Computed values

With GFN1-xTB (tight binding), we obtain for GaB4P5 [Cm, no. 8] ((001) in-plane biaxial strain of +1.2%) an atomic volume of 14 Å³/atom.
With LDA, we obtain for ferroelectric lithium metatantalate [R3c, no. 161] (ε_[11-20] = -1%, uniaxial) (remark: doubtful) a m_e* of 0.92 m_0.
Calculations on Pb2SSe [P4/mmm, no. 123] ((110) in-plane biaxial strain of +1.2%) with LDA yield a lattice strain Δd/d_0 of the (110) planes of -0.199 %.
Calculations on V2CP MAX phase [P63/mmc] with r2SCAN yield an atomic volume of 11 Å³/atom.
Calculations on YFe3GaBi [P-6m2, no. 187] (ε_[1-100] = +3%, uniaxial) with SevenNet-0 (machine-learned potential) yield a strain energy per atom of 4.091 meV per atom and a uniaxial normal stress (compression negative) of 2.184 GPa.
With PBEsol, we obtain for GeSb2Te4 (GST-124) [R-3m, no. 166] (ε_[1-100] = +1%, uniaxial) (remark: doubtful) a DOS near E_F (about ±0.2 eV) of 0.326 states/eV per atom.
With PBEsol, we obtain for CuInPCl [I212121, no. 24] ((001) in-plane biaxial strain of +2%) (remark: doubtful) a mean in-plane stress σ_∥ (positive = tensile) of 1.292 GPa.
With PBE, we obtain for Sb2SiO5 [Cmc21] a volumetric mass density of 5.218 g/cc, a mean nearest-neighbour (NN) spacing of 1.838 Å, a cell parameter a of 15.50 Å, a unit-cell edge length b of 5.356 Å, a cell parameter along the c axis of 5.391 Å and an average Sb-site bond length (6 nearest neighbors) of 2.353 Å.
With PBEsol, we obtain for MgZn2Te3 [P3m1] an atomic volume of 30 Å³/atom.
Calculations on TiO2 (titanium(IV) oxide) [P3221, no. 154] with Buckingham (force field) yield an atomic volume of 21 Å³/atom. In the lab, TiO2 (P42/mnm) shows a volume of 10.41 Å³/atom (diffraction).
With PBE, we obtain for CaCo10Ga3C [Fmm2, no. 42] a cell parameter a of 11.56 Å, a unit-cell edge length b of 11.58 Å and a cell parameter along the c axis of 11.37 Å.
Calculations on Sc2InGaY2N6 [C2] with PBEsol yield a formation energy from the elements of -1.3 eV per atom.
Calculations on CoAg [P-6m2, no. 187] with PBEsol yield a DOS near E_F (about ±0.2 eV) of 1.153 states/eV per atom, an average Fermi velocity of 2.936 10⁵ m/s, a spin polarization near the Fermi level of -73.58 % and a maximum atom-resolved spin moment of 1.759 Bohr magnetons.
Calculations on TiRuWN3 [Pm, no. 6] with MACE-MPA-0 (machine-learned potential) yield an atomic volume of 10 Å³/atom.
Calculations on Lu2TiAlO6 [I4/m, no. 87] with revPBE (remark: doubtful: it includes the strain energy of another functional's geometry) yield a formation energy from the elements of -2.9 eV per atom.
Calculations on Ge3SiO8 [P2/m] (+2.4% biaxial strain in the (010) plane) with PW91 yield a m_h* (harmonic average over directions) of 1.383 m_0.